First-principles data

VTiHfN₃ [C2/c]
functional: DFT (PBE)
crystallographic density Dx: 8.691 g/cm^3
average nearest-neighbour interatomic distance: 2.113 angstrom
a-axis lattice constant: 5.292 angstrom
b-axis lattice constant: 9.213 angstrom
c-axis lattice parameter: 5.295 angstrom
β (conventional cell): 109.0 deg

AlHfB₄ [Pmmm]
functional: DFT (PBE)
crystallographic density Dx: 7.425 g/cm^3
average nearest-neighbour interatomic distance: 1.983 angstrom
a-axis lattice constant: 3.093 angstrom
b-axis lattice constant: 3.395 angstrom
c-axis lattice parameter: 5.297 angstrom
⟨d⟩ from the Hf site to its 12 NNs: 2.468 angstrom

TiSrO₂Se [Pmm2]
functional: DFT (PBEsol)
crystallographic density Dx: 4.710 g/cm^3
average nearest-neighbour interatomic distance: 2.178 angstrom
a-axis lattice constant: 3.817 angstrom
b-axis lattice constant: 4.899 angstrom
c-axis lattice parameter: 4.647 angstrom
⟨d⟩ from the Sr site to its 2 NNs: 2.982 angstrom

SnSi₂ [I4/mmm]
functional: DFT (PBE)
crystallographic density Dx: 4.898 g/cm^3
average nearest-neighbour interatomic distance: 2.686 angstrom
a-axis lattice constant: 3.366 angstrom
c-axis lattice parameter: 10.47 angstrom
closest interatomic contact involving tin: 3.025 angstrom

TiCuTlN₂ [P4̄m2]
functional: DFT (PBEsol)
crystallographic density Dx: 7.123 g/cm^3
average nearest-neighbour interatomic distance: 2.168 angstrom
a-axis lattice constant: 3.586 angstrom
c-axis lattice parameter: 6.232 angstrom
⟨d⟩ from the Tl site to its 10 NNs: 3.209 angstrom

SnPbY₂O₆ [R3̄]
functional: DFT (PBEsol)
crystallographic density Dx: 6.523 g/cm^3
average nearest-neighbour interatomic distance: 2.156 angstrom
a-axis lattice constant: 5.939 angstrom
c-axis lattice parameter: 14.99 angstrom
⟨d⟩ from the Y site to its 6 NNs: 2.295 angstrom

B2 TaRu [Pm3̄m]
functional: DFT (PBE)
crystallographic density Dx: 14.64 g/cm^3
average nearest-neighbour interatomic distance: 2.749 angstrom
a-axis lattice constant: 3.174 angstrom
⟨d⟩ from the Ta site to its 8 NNs: 2.749 angstrom
expt.: a = 3.187 Å (diffraction); TaRu (L1_0, P4/mmm): density 14.83 g/cm³

ScB₃N₄ [C2/m]
functional: r²SCAN+D3(BJ)
crystallographic density Dx: 2.777 g/cm^3
average nearest-neighbour interatomic distance: 1.539 angstrom
a-axis lattice constant: 28.61 angstrom
b-axis lattice constant: 2.595 angstrom
c-axis lattice parameter: 4.298 angstrom
β (conventional cell): 90.41 deg